Calculated properties

IrTi5 (space group Cmmm, no. 65) was studied in r2SCAN+SOC, where its V/N equals 16.2 A^3/atom.
Within HSE06+D3, ordered InTe0.5Se0.5 (space group Cm, no. 8) (+1% uniaxial strain along [010]) is found to have a V/N of 31.3 A^3/atom.
Within SevenNet-l3i5 (machine-learned potential), SrO2 (space group Cmcm) is found to have a V/N of 17.6 A^3/atom. When SrO2 (I4/mmm) is measured, the volume is 13.76 Å³/atom (diffraction).
Within DFT-LDA, pyrite-type PtBi2 (space group Pa-3) is found to have a V/N of 24.6 A^3/atom. Experimentally, it has a volume of 25.08 Å³/atom (diffraction).
Within DFT (r2SCAN), PtNiPd8 (space group Cmmm, no. 65) (remark: doubtful) is found to have a V/N of 14.6 A^3/atom.
Within CAM-B3LYP, SnBa6GeO2 (space group Fm-3m, no. 225) is found to have a V/N of 32.6 A^3/atom.
Ti2Se (space group P63/mmc, no. 194) was studied in MS-PBEl, where its V/N equals 17.5 A^3/atom. Measurements on Ti2Se (Pnnm) find a volume of 16.46 Å³/atom (diffraction).
Within hybrid DFT (HSE06), Y2B (space group R-3m) is found to have a V/N of 27.5 A^3/atom.
ordered Sc0.75In0.25N (space group Pmmn, no. 59) was studied in PET-OMAD-S (machine-learned potential), where its V/N equals 11.5 A^3/atom.
Within LDA+U, tetragonal zircon BiVO4 (space group I41/amd) is found to have a V/N of 14.2 A^3/atom. When it is measured, the volume is 14.63 Å³/atom (diffraction).
Within DFT (PBEsol), Cd2K2STe2 (space group C2/m, no. 12) is found to have a V/N of 32.5 A^3/atom.
TaN (tantalum nitride) (space group P-62m, no. 189) (at 4 GPa) was studied in vdW-DF3-opt2, where its V/N equals 11.2 A^3/atom. Experiment gives TaN (P-62m) at ambient pressure a volume of 11.34 Å³/atom (diffraction).
ordered Cs0.5Li0.5H (space group R3m, no. 160) was studied in hybrid DFT (HSE06), where its V/N equals 19.1 A^3/atom.
Ag5Zr (space group P-62m, no. 189) was studied in r2SCAN+SOC, where its V/N equals 18.0 A^3/atom.
Within SevenNet-l3i5 (machine-learned potential), InCdRbF6 (space group P312, no. 149) is found to have a V/N of 20.1 A^3/atom.
Ti2CSi (space group P63/mmc, no. 194) (+1.5% biaxial strain in the (0001) plane) was studied in PET-MAD-S 1.6 (machine-learned potential), where its V/N equals 13.1 A^3/atom.
W2B3 (space group Imm2) was studied in DFT (r2SCAN), where its V/N equals 9.7 A^3/atom.
SnTi2S5Se (space group P3m1, no. 156) was studied in DFT-LDA, where its V/N equals 19.4 A^3/atom.
Within hybrid DFT (HSE06), Ag3Ni2Ti3 (space group P-62m, no. 189) is found to have a V/N of 15.3 A^3/atom.
Within r2SCAN+rVV10, SnCdLi2Se2Te2 (space group C2, no. 5) is found to have a V/N of 28.8 A^3/atom.
PbSbO2I (space group I4mm) was studied in hybrid DFT (HSE06), where its V/N equals 21.5 A^3/atom.
Within DFT (r2SCAN), In3Pd2 (space group P-3m1, no. 164) is found to have a V/N of 20.0 A^3/atom.
Within DFT (r2SCAN), CrHf4 (space group I4/m, no. 87) is found to have a V/N of 20.0 A^3/atom.
Within SCAN, TlY2CsS4 (space group P-6m2, no. 187) (remark: doubtful: the cell isn't fully relaxed) is found to have a V/N of 27.5 A^3/atom.
Within PET-OMat-S (machine-learned potential), PdPtCa2 (space group P4/mmm, no. 123) is found to have a V/N of 21.6 A^3/atom.
Hf2TiSiC4 (space group P3m1) was studied in rSCAN, where its V/N equals 13.8 A^3/atom.
Ti2Ag (space group I4/mmm) (-1% uniaxial strain along [001]) was studied in LAK, where its V/N equals 18.0 A^3/atom.
Within r2SCAN+SOC, ZnNiRhLa (space group R3m, no. 160) is found to have a V/N of 19.2 A^3/atom.
Within Stillinger-Weber (force field), Zn6CdSe7 (space group R3m, no. 160) is found to have a V/N of 23.4 A^3/atom.
Hf2Mo2CN2 (space group Imm2) was studied in DFT (PBEsol), where its V/N equals 12.0 A^3/atom.
Within DFT (PBEsol), InCd2AgSe4 (space group I-42m, no. 121) is found to have a V/N of 27.7 A^3/atom.
Within DFT (PBEsol), Ta3Ti (space group P4/nmm, no. 129) is found to have a V/N of 17.4 A^3/atom.